According to DFT-r2SCAN, LiCa3La3Mg6Au8Te6 [P4/nmm] has a volume of 24.6 Å³/atom. At the DFT-r2SCAN level, Si3Tc5 [I4/mcm] shows a volume of 13.3 Å³/atom. At the r2SCAN+rVV10 level, Rb2PrSbSe4 [P21/m] shows a volume of 31.9 Å³/atom. According to DFT-r2SCAN, BiSbO2S [Cmc21] has a volume of 17.4 Å³/atom. At the DFT-r2SCAN level, MgO5Si2 [Ccc2] shows a volume of 14.4 Å³/atom. At the r2SCAN+rVV10 level, I4Na2Zn [Pnma] shows a volume of 36.2 Å³/atom. According to DFT-r2SCAN, CaB2O4 [P63] (no spin) has a volume of 8.9 Å³/atom. In experiments on CaB2O4 (Pccn), the volume is 10.35 Å³/atom (diffraction). According to r2SCAN+U, Mo2O6W [P321] has a volume of 11.9 Å³/atom. At the DFT-r2SCAN level, Cu4Pb9S2Se9 [C2/m] shows a volume of 26.1 Å³/atom. According to rev-vdW-DF2, F4Li2Mg [R-3m] has a volume of 10.3 Å³/atom. At the DFT-r2SCAN level, rhodium diphosphide (RhP2) [Pbca] shows a volume of 15.0 Å³/atom. According to DFT-HSE06, magnesium selenate (MgSeO4) [Cmcm] has a volume of 12.3 Å³/atom.